According to DFT (r2SCAN), FeSb2 (Pnnm) (no spin) has a computed least direct gap of 0.41 eV. In the lab, FeSb2 (marcasite, Pnnm) shows a smallest direct gap of 0.13 eV (optical conductivity).

At the DFT-PBE level, CaSn2F6 (Pnnm) shows a computed least direct gap of 4.09 eV.

At the r2SCAN+U level, V3Mn2O8 (P6_3mc) shows a computed least direct gap of 0.63 eV.

According to hybrid DFT (HSE06), spinel Mn2MgO4 (I4_1/amd) has a computed least direct gap of 3.33 eV.

At the r2SCANh level, Li3RbF4 (I-42m) shows a computed least direct gap of 8.07 eV, a density of 2.98 g/cm³ and an energy above competing phases of 138 meV/atom.

At the DFT (r2SCAN) level, Sr2BN2Cl (Pnma) shows a computed least direct gap of 3.35 eV.

At the hybrid DFT (HSE06) level, Hf2ON2 (I-42d) shows a computed least direct gap of 2.96 eV.

At the hybrid DFT (HSE06) level, Zn(IO3)2 (P21) shows a computed least direct gap of 4.69 eV and a computed band gap with spin-orbit coupling of 4.58 eV. In the lab, it shows a band gap of 3.9 eV (powder, optical absorption edge).

According to hybrid DFT (HSE06), VAg2RbS4 (I-42m) has a computed least direct gap of 0.57 eV.

According to HSE06+D3, PdCl2 (C2/c) has a computed least direct gap of 2.88 eV, a density of 4.25 g/cm³ and an energy above competing phases of 18 meV/atom. When PdCl2 (phase not stated) is measured, the density is 4.08 g/cm³ (291 K).

According to r2SCAN+rVV10, SnI4 (P2/c) has a computed least direct gap of 0.76 eV. As measured, SnI4 (Pa-3) has an optical gap of 2.6 eV (film, UV-vis absorption).

At the LAK level, hexagonal Li3P shows a computed least direct gap of 2.88 eV.